{"compound": "orthorhombic Ga3NP2 (0 1 0)", "space_group": "Imm2", "system": "5.5 Å slab", "method": "PBEsol+D3(BJ)", "remark": "doubtful: it includes the strain energy of another functional's geometry", "surface formation energy [J/m2]": 1.36}
{"compound": "rhombohedral CoNi2Sn4", "space_group": "R-3m", "method": "LDA", "electronic DOS in a window of about ±0.4 eV centered on the Fermi energy [states/eV per atom]": 0.591}
{"compound": "rhombohedral ordered In0.5Ga0.5F3", "space_group": "R-3", "method": "HISS", "theoretical smallest valence-to-conduction band gap at the same k-point [eV]": 8.354, "hole effective mass m_h* harmonically averaged over directions [m_e]": 2.700}
{"compound": "VO2", "space_group": "Pbca", "method": "BEEF-vdW", "net magnetization [μB/atom]": 0.33}
{"compound": "trigonal SrZnBiH (11-20)", "space_group": "P3m1", "system": "13.5 Å slab", "method": "r2SCAN", "ionisation energy [eV]": 4.37}
{"compound": "Ba3InO", "space_group": "Pm-3m", "method": "HISS", "electronic DOS in a window of about ±0.4 eV centered on the Fermi energy [states/eV per atom]": 0.686}
{"compound": "SrCu3O4", "space_group": "Cmmm", "system": "neutral Cu interstitial, 32-atom cell", "method": "PBEsol", "electronic DOS in a window of about ±0.4 eV centered on the Fermi energy [states/eV per atom]": 0.336, "spin polarization near the Fermi level [%]": 0.42, "total spin magnetic moment of the cell [μ_B]": 1.044, "maximum spin magnetic moment on a single atom [μ_B]": 0.174}
{"compound": "cubic gold", "space_group": "Im-3m", "expt.": "Au (Fm-3m): volume 16.96 Å³/atom (diffraction)", "method": "PBEsol", "atomic volume [Å^3/atom]": 17.0}
{"compound": "Ag2Al", "space_group": "P4/nmm", "system": "(100) surface, 4.3 Å film", "method": "HSE06", "theoretical band gap [eV]": 0.00}
{"compound": "Cr4Al", "system": "(110) film, about 9 Å thick ({310} on the underlying cubic axes), with Mo for the outermost Cr", "method": "HISS", "theoretical band gap [eV]": 0.00}
{"compound": "Y3IrNi2Al3", "space_group": "P-62m", "system": "(10-10) surface, 18.1 Å film", "method": "r2SCAN+rVV10", "work function [eV]": 3.15}
{"compound": "tetragonal MnRu2As", "space_group": "P4/mmm", "system": "neutral vacant As site, 32 atoms per supercell, pure elements as reference", "method": "r2SCAN", "E_f [eV]": 1.30}
{"compound": "RhPoAt", "space_group": "C2/m", "system": "sheet, 2 layers", "method": "r2SCAN+D3(BJ)", "mean NN distance [Å]": 2.739, "z_max − z_min of the atomic positions [Å]": 9.566, "average spacing between adjacent layers [Å]": 6.300}
{"compound": "monoclinic NbVC (0 1 0)", "space_group": "C2/m", "system": "7.5 Å slab", "method": "HSE06", "electronic DOS in a window of about ±0.2 eV centered on the Fermi energy [states/eV per atom]": 0.423}
{"compound": "orthorhombic Tl2CrFCl3", "space_group": "Immm", "method": "SevenNet-l3i5 (machine-learned potential)", "atomic volume [Å^3/atom]": 25.6}
{"compound": "monoclinic Zr6NbMoC8", "space_group": "C2/m", "system": "substitutional S impurity at the C site (site 2 of 4), on 1 of 24 sublattice sites", "method": "LDA", "remark": "doubtful: the cell's symmetry or starting geometry may have kept it from a lower structure", "electronic DOS in a window of about ±0.4 eV centered on the Fermi energy [states/eV per atom]": 0.265}